Calculated properties

revTPSS run on CdI2-type VCl2 [P-3m1] (remark: it relaxed far from the starting structure) finished: volume per atom = 27.4 Å^3/atom
GGA-PBE run on barium mercury sulfide (Ba₂HgS₅) [Pnma, orthorhombic] finished: lattice parameter a = 12.246 Å, unit-cell parameter b = 8.803 Å, cell length c = 8.497 Å [experimental value: a = 12.19, b = 8.677, c = 8.371 Å (293 K, diffraction, on the paper's own axes)]
BEEF-vdW run on CsCl-type CsBr finished: calculated band-gap energy = 4.35 eV [experimental value: band gap 7.3 eV (CsCl type, mostly low-temperature values)]
PBE+U run on barium zinc vanadium oxide (Ba₂ZnV₂O₈) [P2₁/c, monoclinic] finished: volume per atom = 15.8 Å^3/atom [experimental value: volume 15.12 Å³/atom (diffraction)]
r²SCAN+D3 run on frankdicksonite (BaF₂) finished: heat of formation = -4.22 eV per atom [experimental value: formation enthalpy -1208 kJ/mol (298 K)]
PBE+D3 run on BaGd2CuO5 [Pnma] finished: lattice parameter a = 12.267 Å, unit-cell parameter b = 5.715 Å, cell length c = 7.229 Å [experimental value: a = 12.321, b = 5.724, c = 7.226 Å (diffraction, on the paper's own axes)]
GGA-PBEsol run on Mn3Ta2O8 [I41/a] finished: heat of formation = -2.15 eV per atom
BLYP run on zinc blende SiC finished: heat of formation = -0.13 eV per atom [experimental value: formation enthalpy -65.3 kJ/mol (cubic, beta, 298.15 K)]